Calculations on RhRu3 [P-6m2] with GGA-PBEsol yield a calculated energy gap of 0.00 eV.
Calculations on Zn substituting for Li (site 2 of 2) in Li3PSe4 [I-42m] (1 in 12) with GGA-PBE yield a substitution energy of 1.66 eV.
With r²SCAN+D4, we obtain for a sheet of 4H-CdI2 [P63mc] (2 layers) a calculated energy gap of 2.79 eV. In experiments on bulk CdI2 (P63mc), the band gap is 3.47 eV (an indirect gap, at an unstated temperature, from the absorption edge).
With GGA-PBEsol, we obtain for a neutral Ga-on-N antisite (site 1 of 6) in InGa2N3 [P3m1] (36-atom cell, from the pure elements) an energy of formation of 5.53 eV.
With HSE, we obtain for V_Si^{×} (site 1 of 2) in tetragonal ScSi2TaO8 [I-4m2] (36-atom cell) a calculated largest energy gap near the Fermi level of 3.760 eV and a calculated energy separation between the highest filled and lowest empty states of 3.760 eV.
Calculations on a neutral Ta vacancy in TaSiC2 [R3m] (28-atom cell) with GGA-PBEsol yield a N(E) within ~0.4 eV of EF of 0.257 states/eV per atom.
Calculations on a (110)-oriented surface of tetragonal RuFe2Ni [P4/mmm] (8.4 Å film) with GGA-PBE yield a specific surface energy of 2.00 J/m^2.
With GGA-PBEsol, we obtain for Bi2Se2S [Pnma] a formation energy of -0.37 eV/atom.